## CsSnI$_2$Br (space group No. 123), (001) biaxial strain, ε = +2.4%
revPBE results
volume: 51.2 Å³ per atom

## TaNb$_3$N$_4$ (space group No. 5)
DFT-PBEsol results
volume: 10.6 Å³ per atom

## A15 V$_3$Ga (space group No. 223), FM state
DFT-PBEsol results
remark: doubtful
volume: 13.2 Å³ per atom

## SnGe$_3$ (space group No. 156)
PET-MAD-S 1.6 (machine-learned potential) results
volume: 26.1 Å³ per atom

## Y$_3$GaN$_4$ (space group No. 156)
PET-OMat-S (machine-learned potential) results
volume: 16.6 Å³ per atom

## silver subfluoride (Ag$_2$F)
DFT-PBE results
volume: 15.5 Å³ per atom
experiment: volume = 14.56 Å³/atom (diffraction)

## CoAu2AgSn4 (space group P2/m), -0.5% uniaxial strain along [010]
MACE-MPA-0 (machine-learned potential) results
volume: 21.9 Å³ per atom

## TaNbN (space group P3m1), -0.5% uniaxial strain along [0001]
DFT-PBE results
volume: 13.7 Å³ per atom

## VNbO$_4$ (space group No. 65), uniaxially strained by +1% along [010]
PET-OMat-S (machine-learned potential) results
volume: 11.7 Å³ per atom

## DyFe4Al8 (space group I4/mmm)
DFT-PBE results
volume: 14.6 Å³ per atom

## InGaSeTe (space group No. 160)
DFT (LDA) results
volume: 28.8 Å³ per atom

## Sr2TiSnO6 (space group P4/mmm)
DFT-PBE results
volume: 13.2 Å³ per atom